DFT results

potassium struvite (KMgPO₄·6H₂O) was studied in r2SCAN, where its volume equals 9.3 A^3/atom. In experiments on it, the volume is 9.47 Å³/atom (diffraction).
Pt₂Be [I4/mcm] was studied in PBE, where its volume equals 12.9 A^3/atom.
LaMg₃P₃ [Pnma] was studied in r²SCAN+rVV10, where its volume equals 22.1 A^3/atom.
Within r2SCAN, Mg₂AlO₂(BO₃) [P2/m] is found to have a volume of 8.9 A^3/atom.
Lu2ScO3Cl3 [C2/m] was studied in BEEF-vdW, where its volume equals 18.8 A^3/atom.
BaAlSi [P63/mmc] was studied in r²SCAN+rVV10, where its volume equals 27.5 A^3/atom.
Within r2SCAN, CrB-type calcium monosilicide [Cmcm] is found to have a volume of 23.7 A^3/atom. When it is measured, the volume is 24.22 Å³/atom (diffraction).
molybdenum antimonide (Mo₃Sb₇) [Im-3m] was studied in r2SCAN, where its volume equals 22.3 A^3/atom.
Tl₃AsSe₄ [I-43m] was studied in r2SCAN, where its volume equals 31.0 A^3/atom.
Within r²SCAN+rVV10, SrRuP [P4/nmm] is found to have a volume of 24.0 A^3/atom.
CaRh₂As₂ [I4/mmm] was studied in PBE, where its volume equals 18.9 A^3/atom.
Sc₅Si₆ [Cmmm] was studied in r2SCAN, where its volume equals 17.8 A^3/atom.
ZrNb₄Sn₂Si [I4/mcm] was studied in PBEsol, where its volume equals 18.2 A^3/atom.
Within r²SCAN+rVV10, NiAs-type MgSe [P63/mmc] is found to have a volume of 20.4 A^3/atom.
Within r2SCAN, Zr4Cu7Al4 [I-42m] is found to have a volume of 15.5 A^3/atom.
Within optB86b-vdW, platinum ditelluride (PtTe₂) [P-3m1] is found to have a volume of 25.0 A^3/atom. Measurements on it find a volume of 24.43 Å³/atom (diffraction).
ThUAl6 [Fm-3m] was studied in PBE, where its volume equals 20.6 A^3/atom.
PbTh₃Si₄O₁₆ [P-4m2] was studied in r²SCAN+rVV10, where its volume equals 13.1 A^3/atom.
Li₂MgO₂ [P-3m1] was studied in BEEF-vdW, where its volume equals 8.9 A^3/atom.
Within r2SCAN, LaRh [Cmcm] is found to have a volume of 23.6 A^3/atom.
Within r2SCAN, bixbyite indium(III) oxide [Ia-3] is found to have a volume of 13.1 A^3/atom. Measurements on it find a volume of 12.94 Å³/atom (diffraction).
Ba₂PdSb [Fm-3m] was studied in r2SCAN, where its volume equals 33.9 A^3/atom.
HgSeSO7 [P21] was studied in r2SCAN, where its volume equals 16.0 A^3/atom.
NbSiAs [Cmcm] was studied in PBE, where its volume equals 17.7 A^3/atom. When NbSiAs (P4/nmm) is measured, the volume is 16.04 Å³/atom (diffraction).
Within r²SCAN+U, Sr2CoVO6 [Fm-3m] is found to have a volume of 10.9 A^3/atom.
OsRh₂Ir₂ [P6₃/mmc] was studied in r2SCAN, where its volume equals 14.0 A^3/atom.
HfSeS [I4/m] was studied in r²SCAN+rVV10, where its volume equals 26.6 A^3/atom.
Within r2SCAN, VCu4Sb [P4/mmm] is found to have a volume of 13.5 A^3/atom.
Li₄B₃N₃Te₂ [P321] was studied in HSE06+D3, where its volume equals 14.9 A^3/atom.
ThRhC₂ [Amm2] was studied in PBEsol, where its volume equals 14.1 A^3/atom.
Within r2SCAN, La2CoCuGa6 [P4mm] is found to have a volume of 19.0 A^3/atom.
Si4BAsO12 [P1] was studied in r2SCAN, where its volume equals 11.8 A^3/atom.